Formula  Space group  System  Functional  Remark  Result  experiment
Mg₂AuCd(110) surface  Fm3̄m  9.4 Å slab  PBEsol  -  surface energy 0.76 J/m²  -
ScCu2InO4  P2/m  -  PBE  -  lattice constant a 5.747 Å; lattice constant b 3.303 Å; lattice constant c 6.085 Å  -
rock-salt SnS  -  -  SevenNet-0 (machine-learned potential)  -  shear modulus (Hill average) 18.54 GPa; Young's modulus (Hill average) 49.78 GPa; elastic constant C11 111.1 GPa; elastic constant C12 23.43 GPa; elastic constant C44 9.50 GPa; Poisson's ratio (Hill average) 0.343  SnS (Pnma): shear modulus 14.5 GPa (ultrasonic pulse echo), Young's modulus 39.6 GPa (ultrasonic pulse echo), Poisson's ratio 0.251 (polycrystal, 97% dense, ultrasonic longitudinal and transverse speeds)
ordered Ge₀.₅Si₀.₅O₂  P2₁  P_O (site 1 of 4), substitution level 1/16  PBEsol  -  lattice constant a 5.204 Å; lattice constant b 5.070 Å; lattice constant c 7.133 Å; mean distance from the doped site to its 2 nearest neighbours 2.246 Å; change in volume per atom 6.367 %  -
ordered Hf₀.₂₅Zr₀.₇₅N  C2/m  V_Zr× (site 1 of 3), 32-atom supercell, elemental reference states  PBEsol  -  formation energy 3.09 eV  -
CaZnMn₄Se₈  F4̄3m  -  PBEsol  not the ground state  volume 22.4 Å³ per atom  -
Al2PCl  Pmn21  sheet, 1 layer  RPBE+D3  -  cleavage energy 0.12 J/m²  -
MoCoNiCu  I4̄m2  -  EAM (force field)  without LO-TO splitting  highest zone-center phonon 278 cm⁻¹  -
WMo₂S₃Se₃  Cm  freestanding sheet, 1L nanosheet  PBE+D3(BJ)  -  calculated smallest direct gap 1.664 eV  -
ordered Cd₀.₄Zn₀.₆S₀.₈Te₀.₂  R3m  -  revPBE+D3  doubtful: it includes the strain energy of another functional's geometry  formation energy -0.67 eV per atom  -
Mo₂Si₃C₅  Imm2  -  PBEsol  -  density of states within about 0.4 eV of the Fermi level 0.407 states/eV per atom  -
Ga₃PAs₂(100) surface  Imm2  7.9 Å slab  HSE06@PBE  -  ionization energy 5.45 eV  -